Computed values

We ran AM05 on InN$_{2}$Ti$_{4}$Zn (P$\bar{6}$m2) (-3% uniaxial strain along [1-100]) and found that its D(E) averaged from about 0.2 eV below to about 0.2 eV above E$_{F}$ is 0.481 states/eV per atom.
We ran PBEsol on CaHMgSb (P4/nmm) and found that its formation enthalpy is -0.65 eV per atom.
In the lab, unstrained WS2 (R3m) shows a volume of 17.74 Å³/atom (diffraction). When 3R-WS2 (R3m) (-2.4% biaxial strain in the (0001) plane) is calculated with GFN1-xTB (tight binding) (remark: doubtful: it relaxed to a cell whose proportions differ from the given one's by over 8%), the volume per atom is 16.3 Å^3/atom.
When Cd4S2SeTe (I-42m) is calculated with r²SCAN, the directionally averaged hole effective mass (harmonic mean) is 0.276 m_0.
When Fr$_{2}$I$_{6}$KSc (Fm$\bar{3}$m) (on the lattice of Fr2KYI6) is calculated with PBEsol, the mean electronic dielectric constant ε$_{∞}$ is 3.553, the orientationally averaged refractive index in the long-wavelength limit is 1.885 and the refractive index difference n$_{e}$ − n$_{o}$ is 0.000.
When NaAsTe2 (R3m) is calculated with PET-MAD-S 1.6+D3(BJ) (machine-learned potential), the Voigt–Reuss–Hill shear modulus is 15.75 GPa, the VRH Young's modulus is 41.24 GPa, the C$_{11}$ is 61.21 GPa, the C$_{12}$ is 24.90 GPa, the C$_{13}$ is 21.52 GPa and the C$_{33}$ is 66.03 GPa.
When CuMgZn$_{2}$ (I4/mmm) is calculated with PET-MAD-S 1.6 (machine-learned potential) (remark: without LO-TO splitting), the ω$_{max}$(Γ) is 302 cm-1.
When Ag$_{2}$SeTe$_{2}$Zr (Cmc2$_{1}$) is calculated with PET-OMat-S (machine-learned potential) (remark: without LO-TO splitting), the ω$_{max}$(Γ) is 251 cm-1.
When RbSbZn (P6$_{3}$/mmc) (on the lattice of KZnSb) is calculated with M06-SX, the theoretical lowest direct band-gap energy E$_{dir}$ is 1.357 eV.
We ran PBEsol+SOC on FrLi$_{3}$S$_{2}$ (P$\bar{3}$m1) (+2% biaxial strain in the (10-10) plane) and found that its strain energy per atom is 0.679 meV/atom and its half-trace of the in-plane stress tensor (compression negative) is 0.221 GPa.
We ran r²SCAN on stannite-type Cu2HgSnTe4 and found that its formation enthalpy is -0.19 eV per atom.
We ran mBEEF on Ga$_{2}$PdPtZr$_{2}$ (P$\bar{6}$m2) and found that its volume per atom is 16.9 Å^3/atom.
Experiment gives unstrained B2Cr (hexagonal C32 (AlB2-type), P6/mmm) an ordered moment of 0.5 μB (single crystal, for Cr, neutron scattering). When AlB2-type B$_{2}$Cr (P6/mmm) (+1.5% shear strain between [1-100] and [11-20]) is calculated with LAK, the D(E) averaged from about 0.2 eV below to about 0.2 eV above E$_{F}$ is 0.301 states/eV per atom, the average band velocity magnitude at E$_{F}$ is 4.352 10⁵ m/s, the spin polarization ratio near the Fermi energy is 55.11 %, the largest single-site spin moment (m$_{max}$) is 2.318 μ_B, the strain energy per atom is 1.532 meV/atom and the shear stress is 4.035 GPa.
We ran HSE06 on ScAlF6 (Fm-3m) (remark: doubtful) and found that its directionally averaged hole effective mass (harmonic mean) is 2.879 m_0.
We ran PBEsol on CoGeNb (P4/nmm) and found that its D(E) averaged from about 0.2 eV below to about 0.2 eV above E$_{F}$ is 0.445 states/eV per atom, its Voigt–Reuss–Hill shear modulus is 98.89 GPa, its VRH Young's modulus is 256.7 GPa, its C$_{11}$ is 307.0 GPa, its C$_{12}$ is 162.3 GPa and its C$_{13}$ is 145.8 GPa.
We ran PBEsol on GeRu$_{2}$Ti (Fm$\bar{3}$m) and found that its D(E) averaged from about 0.2 eV below to about 0.2 eV above E$_{F}$ is 0.045 states/eV per atom.